Computed values

ZrTiGe4O12 (C2, No. 5), neutral Ti interstitial, 36-atom cell, chemical potentials of the pure elements | GGA-PBEsol (remark: doubtful) | E_f -1.41 eV
InGa4P2N2Sb (Cm) | GGA-PBEsol | calculated E_gap 0.00 eV
Ba2Ta2O7 (C2/m), (110) surface, 6.2 Å film | r²SCAN | electron affinity χ 1.78 eV
scandium zirconium telluride ScZrTe (P4/nmm, No. 129) | GGA-PBEsol (remark: without LO-TO splitting) | highest optical phonon frequency at Γ 260 cm-1
Nb2GaC MAX phase (P63/mmc, No. 194) | r²SCAN+SOC | electronic DOS in a window of about ±0.4 eV centered on the Fermi energy 0.388 states/eV per atom
Ti6CrMnIr4 intermetallic (Amm2, No. 38) | r²SCAN | mean nearest-neighbour (NN) distance of iridium for a coordination number of 8 2.655 Å
Fe2Te (P-3m1) | HSE06+D3(BJ) | electronic DOS in a window of about ±0.2 eV centered on the Fermi energy 0.311 states/eV per atom | degree of spin polarisation around E_F -35.90 % | largest local spin magnetic moment μ_spin 3.044 μ_B
Ta3Mo5 intermetallic (I4mm, No. 107) | r²SCAN | enthalpy of formation -0.14 eV atom⁻¹
Sb4Se3Te3, sheet | r²SCAN | calculated largest E_g near the Fermi energy 0.772 eV | calculated energy of the lowest unoccupied state relative to the highest occupied state 0.772 eV
ruthenium boride RuB (I41md, No. 109) | WC | electronic DOS in a window of about ±0.2 eV centered on the Fermi energy 0.656 states/eV per atom | average Fermi velocity 3.078 10⁵ m/s
mercury zinc telluride Hg7ZnTe8 (Amm2, No. 38), neutral Te interstitial, 32-atom supercell | r²SCAN0 (remark: doubtful: the k-mesh, or the interpolation on it, may be too coarse) | calculated energy of the lowest unoccupied state relative to the highest occupied state 0.000 eV
Ba7Sr4Ca intermetallic, (10-10) surface slab, ≈12-Å-thick layer, indices in the ordered crystal's lattice basis | GGA-PBEsol | E_vac − E_F 2.48 eV
Ba2Ga3Si (P-6m2), (11-20) surface, 4.3 Å film | GGA-PBEsol | electronic DOS in a window of about ±0.2 eV centered on the Fermi energy 0.799 states/eV per atom
Li4Ti4Pt4Al3Ga (I4mm) | GGA-PBEsol (remark: doubtful: the cell and its end members may not have kept one structure) | energy relative to the composition-weighted average of LiTiPtGa and LiTiPtAl in their P4/nmm forms 1.148 meV/atom
cesium palladium antimonide Cs2PdSb2 (C2/c, No. 15), Au-on-Pd substitution, site fraction 1/6 | HSEsol | calculated largest E_g near the Fermi energy 0.755 eV | net spin magnetization integrated over the cell 1 μ_B | largest local spin magnetic moment μ_spin 0.092 μ_B
lithium gallium oxide LiGaO2 (I-42d, No. 122), (110) surface plane, 6.3 Å thick layer | HSE | nearest-neighbor distance averaged over all atoms 1.806 Å | z_max − z_min of the slab's atomic positions 4.891 Å | shortest interatomic distance 1.724 Å
CoCu7 intermetallic (P21/m, No. 11), (010) surface plane, 6.2 Å thick layer | MEAM (force field) | surface energy γ 1.46 J/m2
CoNi3Cu4 intermetallic (P-4m2, No. 115), Fe-on-Co substitution, site fraction 1/4 | r²SCAN | length of lattice vector a 3.559 Å | unit-cell edge length c 6.986 Å | doped-site bond distance d_avg, averaged over the 12 nearest neighbours 2.507 Å | volume change per atom 0.127 %
rhodium indium phosphide Rh2InP (Pmmn, No. 59), (100) surface plane, 3.5 Å thick layer | r²SCAN | nearest-neighbor distance averaged over all atoms 2.350 Å | z_max − z_min of the slab's atomic positions 2.336 Å | shortest interatomic distance 2.265 Å
PtNi2Ge4 (R-3m), (10-11) surface, 9.8 Å film | r²SCAN | electronic DOS in a window of about ±0.2 eV centered on the Fermi energy 0.425 states/eV per atom
Ca2Pd2Ag intermetallic (C2/m, No. 12), Cu-on-Ag substitution, site fraction 1/6 | r²SCAN | substitution energy 0.20 eV
K4Li2AlGaP4 (I222) | WC | average volume per atom 22.8 Å³/atom
Mg3Cd3Se5Te (P3m1, No. 156), As-on-Se substitution (site 5 of 5), site fraction 1/20 | r²SCANh (remark: doubtful: the moment doesn't fit the electron count, so bands are partly filled on this k-mesh) | calculated largest E_g near the Fermi energy 1.151 eV | calculated energy of the lowest unoccupied state relative to the highest occupied state 0.000 eV | net spin magnetization integrated over the cell 0.500 μ_B | largest local spin magnetic moment μ_spin 0.246 μ_B
Pd2Ag7 intermetallic (P-31m, No. 162), (10-10) surface plane, 12.8 Å thick layer | GGA-PBEsol (remark: doubtful) | electronic DOS in a window of about ±0.2 eV centered on the Fermi energy 0.400 states/eV per atom
FrK2As (Fm-3m), (110) surface, 11.7 Å film | HSE | calculated E_gap 0.41 eV
Cd8PS5Te2 (P1, No. 1), near configuration | TM (remark: doubtful: it includes the strain energy of another functional's geometry) | pair interaction energy E_int (negative values indicate attraction) -0.239 eV
magnesium zinc oxide MgZn2O3 (Cc, No. 9), (010) surface plane, 14.5 Å thick layer | HISS | calculated minimum direct energy gap 4.218 eV; vs measured: MgZn2O3 (alloy, P63mc): band gap 3.99 eV (film, optical transmission)
BaAs2P (C2/m, No. 12) | r²SCAN | length of lattice vector a 11.89 Å | b-axis lattice constant 7.991 Å | unit-cell edge length c 4.983 Å
CaPt4Ga6 intermetallic (P-6m2, No. 187), Hg-on-Ga substitution (5-fold site), site fraction 1/18 | r²SCAN | substitution energy 1.39 eV
Cd2OTe(110) surface (I-42d, No. 122), 6.1 Å thick layer | HSE | ionisation energy 5.72 eV
Al2Ga2PAs2Sb (P1) | SCAN (remark: doubtful: it includes the strain energy of another functional's geometry) | enthalpy of formation -0.41 eV atom⁻¹
WMoS2Te2 (Pm, No. 6) | r²SCAN+rVV10 (remark: doubtful) | electron effective mass 0.85 m_e